DFT (LDA) predicts that Cl substituting for Se (site 1 of 2) in Nb2MoSe2Te4 (space group P3m1) (1 in 8) (remark: doubtful: it includes the strain energy of another functional's geometry) has a substitution energy of 0.3 eV.
HSE06+D3(BJ) gives an ultrathin sheet of Pt$_{2}$S$_{2}$Se$_{4}$Ta (space group Cm, no. 8) (2 layers) a calculated band gap of 0.0 eV.
DFT (LDA) gives a (110)-oriented surface of Fe$_{4}$RuTi$_{5}$ (space group P4/mmm, no. 123) (8.3 Å film) a density of states within about 0.2 eV of the Fermi level of 0.864 states/eV per atom.
DFT (r2SCAN) predicts that a (010)-oriented surface of eta-AuSn$_{4}$ (space group Ccce, no. 68) (5.9 Å film) (remark: doubtful) has a density of states within about 0.2 eV of the Fermi level of 0.460 states/eV per atom.
hybrid DFT (HSE06) gives a (010)-oriented surface of GaInS$_{2}$ (space group P2$_{1}$/m, no. 11) (5.5 Å film) a calculated band gap of 2.3 eV.
HSE06+D3(BJ) predicts that a P atom occupying a Cu lattice site (PCu) in CuO$_{3}$Si (space group Pmma, no. 51) (1 in 6) (remark: not the ground state; doubtful) has a calculated widest gap near the Fermi level of 1.661 eV. In experiments on undoped CuO3Si (dehydrated dioptase, R-3), the band gap is 3.52 eV (powder, 300 K, UV-VIS reflectance).
DFT-PBEsol predicts that As$_{4}$GaIn$_{4}$N (space group I4/m, no. 87) has a density of states within about 0.4 eV of the Fermi level of 0.395 states/eV per atom.
MACE-MPA-0 (machine-learned potential) predicts that a Zn atom occupying an In lattice site (ZnIn) in Au$_{3}$Ca$_{2}$Ga$_{4}$In (space group P$\bar{4}$m2, no. 115) (1 in 4) has a substitution energy of -0.1 eV.
r2SCAN+rVV10 gives Ag$_{3}$Cu$_{2}$IrNi (space group Cm, no. 8) a density of states within about 0.4 eV of the Fermi level of 0.739 states/eV per atom.
HISS gives a Zn atom occupying an Al lattice site (ZnAl) in AlCoGa$_{4}$ (space group I4/mcm, no. 140) (1 in 4) a density of states within about 0.4 eV of the Fermi level of 0.310 states/eV per atom.
DFT-PBEsol predicts that a (001)-oriented surface of Mo$_{8}$NbW$_{2}$ (space group C2/m, no. 12) (11.9 Å film) has a work function of 4.1 eV.
DFT (r2SCAN) gives a (001)-oriented surface of Mo$_{5}$NbW$_{6}$ (space group Immm, no. 71) (13.4 Å film) a work function of 4.7 eV.